DFT results

DFT-PBE predicts that a (100) thin film of ScIn$_{3}$Te$_{4}$ (~8 Å thick) has a theoretical smallest direct gap of 0.795 eV. r²SCAN+D3(BJ) gives a two-dimensional crystal of In$_{2}$Ga$_{2}$SSe$_{3}$ (space group Cm, monoclinic) (number of layers: 1) a theoretical smallest direct gap of 2.267 eV. PBE+D4 predicts that the (11$\bar{2}$0) surface plane of CdZnTe$_{2}$ (space group P3m1, trigonal) (slab thickness = 4.4 Å) has a theoretical smallest direct gap of 2.446 eV. DFT-PBE gives the (100) surface plane of KAlF$_{4}$ (space group I$\bar{4}$m2, tetragonal) (slab thickness = 7.3 Å) a theoretical smallest direct gap of 6.396 eV. PBE+D3(BJ) gives the (110) surface plane of orthorhombic tridymite (SiO$_{2}$) (space group C222$_{1}$, orthorhombic) (slab thickness = 13.2 Å) a theoretical smallest direct gap of 1.527 eV. When bulk SiO2 (P42/mnm) is measured, the optical gap is 8.75 eV (single crystal, 290 K, optical absorption threshold). PBE0@PBE gives Ge2AsP (space group Cm) a theoretical smallest direct gap of 1.239 eV. HSE06@PBE gives the (10-10) surface of wurtzite AlP (space group P63mc) (6.7 Å film) a theoretical smallest direct gap of 3.017 eV. Experimentally, bulk AlP (cubic, F-43m) has a smallest direct gap of 3.6 eV (4.2 K, at Γ point). DFT-PBEsol gives Pb$_{3}$S$_{2}$Se (space group I4/mmm, tetragonal) a theoretical smallest direct gap of 0.153 eV. PBE+D3 gives a two-dimensional crystal of Hg$_{2}$SiO$_{4}$ (space group Fddd, orthorhombic) (2-layer) a theoretical smallest direct gap of 2.989 eV. HSE06@PBE predicts that the (0001) surface of α-Ga2O3 (space group R-3c) (6.7 Å film) has a theoretical smallest direct gap of 4.822 eV. As measured, bulk Ga2O3 (corundum, R-3c) has a smallest direct gap of 5.32 eV. DFT-HSE06 gives a two-dimensional crystal of SnZnSe$_{2}$ (space group R3m, rhombohedral) (number of layers: 1) a theoretical smallest direct gap of 2.055 eV. HSE06@PBE gives InGaPAs (space group Cm, monoclinic) a theoretical smallest direct gap of 0.720 eV. HSE06@PBE gives MgZn4S5 (space group Imm2) a theoretical smallest direct gap of 3.480 eV. PBE0@PBE gives the (001) surface plane of trirutile MgTa$_{2}$O$_{6}$ (slab thickness = 9.2 Å) a theoretical smallest direct gap of 5.304 eV. As measured, MgTa2O6 (P42/mnm) has an optical gap of 4.28 eV (at an unstated temperature, from the absorption edge in transmission, on a single crystal). PBE0@PBE predicts that the (100) surface plane of t-HfO$_{2}$ (slab thickness = 9.0 Å) has a theoretical smallest direct gap of 5.661 eV. Experimentally, bulk HfO2 (monoclinic, P21/c) has a smallest direct gap of 5.61 eV (powder, 300 K, diffuse reflectance). PBE+D3(BJ) gives a two-dimensional crystal of beta-GaS (space group P6$_{3}$/mmc, hexagonal) (2-layer) a theoretical smallest direct gap of 2.179 eV. Experimentally, bulk GaS (P63/mmc) has a smallest direct gap of 3.05 eV. revPBE gives ZrTi$_{3}$O$_{8}$ (space group Cmmm, orthorhombic) a theoretical smallest direct gap of 2.164 eV. BLYP predicts that the (010) surface plane of Ta$_{2}$WMoN$_{4}$ (space group Cm, monoclinic) (slab thickness = 6.1 Å) has a theoretical smallest direct gap of 0.220 eV. HSE06+D3(BJ) gives antifluorite Mg$_{2}$Ge a theoretical smallest direct gap of 1.754 eV. When it is measured, the smallest direct gap is 1.64 eV (antifluorite, E0 transition at k = 0, tentative assignment, electroreflectance). DFT-HSE06 predicts that the (10$\bar{1}$0) surface plane of Sc$_{2}$InN$_{3}$ (space group P$\bar{3}$m1, trigonal) (slab thickness = 8.4 Å) has a theoretical smallest direct gap of 0.865 eV. HSE06@PBE predicts that the (10$\bar{1}$0) surface plane of wurtzite AlN (slab thickness = 16.2 Å) has a theoretical smallest direct gap of 4.164 eV. Measurements on bulk AlN (P63mc) find a band gap of 6.02 eV. HSE06@PBE predicts that the (001) surface plane of rock-salt PbTe (slab thickness = 16.4 Å) has a theoretical smallest direct gap of 1.217 eV. In the lab, bulk PbTe (rocksalt, Fm-3m) shows a smallest direct gap of 0.32 eV (300 K, direct). HSE06@PBE predicts that the (100) surface plane of CaHgF$_{4}$ (space group Cmmm, orthorhombic) (slab thickness = 10.9 Å) has a theoretical smallest direct gap of 4.016 eV. DFT (LDA) gives the (100) surface of Li3GaAl2O6 (space group C2/m) (8.7 Å film) a theoretical smallest direct gap of 2.396 eV.